Calculations on Al$_{4}$CuNi$_{3}$ in P4/mmm (under uniaxial strain of +1.5% in the [001] direction) with EAM (force field) yield an energy relative to the unstrained structure of -0.123 meV atom⁻¹ and a uniaxial stress σ (positive in tension) of -0.240 GPa. With SevenNet-0 (machine-learned potential), we obtain for Sc$_{4}$ZnCdO$_{8}$ in F$\bar{4}$3m a lowest Γ-point phonon frequency excluding acoustic modes (imaginary reported as negative) of 120.3 1/cm. With PET-OMat-S (machine-learned potential), we obtain for Ta$_{3}$ZrSi$_{4}$ in Pm (shear strain of +1.8% between the [001] and [010] directions) an energy relative to the unstrained structure of 2.322 meV atom⁻¹ and a τ$_{shear}$ of 2.592 GPa. With PBE, we obtain for polar orthorhombic zirconium oxide ((001) biaxial strain, ε = -0.5%) a volume of 11.6 Å³ per atom. Measurements on unstrained ZrO2 (Pca21) find a volume of 11.28 Å³/atom (diffraction). Calculations on Sc$_{3}$InO$_{6}$ in R3 with PBEsol yield a direction-averaged hole mass m$_{h}$ (harmonic mean) of 2.165 m0. Calculations on ZnCd$_{3}$Se$_{4}$ in Cm ((010) biaxial strain, ε = -2%) with GLLB-SC yield an average electron effective mass of 0.11 m0. Calculations on Sn2SiGe3 in Cm (+1% uniaxial strain along [010]) with LDA yield an electronic density of states near the Fermi level (within about 0.4 eV) of 0.104 states/eV per atom. Calculations on WMoTe$_{4}$ in P$\bar{6}$m2 with PBE0 yield a theoretical smallest valence-to-conduction band gap at the same k-point of 1.972 eV. With MACE-MPA-0 (machine-learned potential), we obtain for B1 sodium hydride a B$_{0}$ of 23 GPa. In experiments on it, the bulk modulus is 19 GPa (NaCl). Calculations on AlTaO$_{4}$ (aluminium tantalate) in Cmmm (shear strain of +1.8% between the [100] and [001] directions) with optB88-vdW yield a theoretical smallest valence-to-conduction band gap at the same k-point of 1.912 eV. Calculations on Al$_{2}$PAs in P$\bar{4}$m2 (constrained to the Ga$_{2}$PAs lattice) with LDA yield a direction-averaged hole mass m$_{h}$ (harmonic mean) of 0.284 m0. Calculations on VGe$_{3}$ in Pm$\bar{3}$n (under uniaxial strain of +1.5% in the [111] direction) with r2SCAN yield a theoretical E$_{g}$ of 0.00 eV.